Crystal; Space group; System; Theory; Result; experimental value
NbMoB2; Amm2; (013) surface; r²SCAN; surface energy 3.07 J/m²; -
trigonal HfMoO4(TeO3); P3m1; -; r²SCAN; energy of formation -2.26 eV per atom; -
Ra2LaTaO6; Fm-3m; -; HSE06; energy of formation -3.12 eV per atom; -
tetragonal AgMnO2; I-42d; -; r2SCAN+U; net moment 0.00 μB per atom; -
Co2(PO4)F; C2/m; -; a test of r2SCAN+U+rVV10's magnetic order (no splitting calculated); mean altermagnetic splitting in HSE06 0.000 eV; -
hexagonal NaNb3O6; P6322; -; r²SCAN; energy of formation -2.56 eV per atom; -
orthorhombic YNiGa2; Cmcm; -; PBE; volume 17.5 Å³ per atom; volume 17.18 Å³/atom (diffraction)
hexagonal Pt2Al; P-62m; -; PBE; "density 14.98 g/cm³; energy above competing phases 126 meV/atom; cohesive energy 5.56 eV/atom; states at Fermi level 0.45 per eV per atom"; -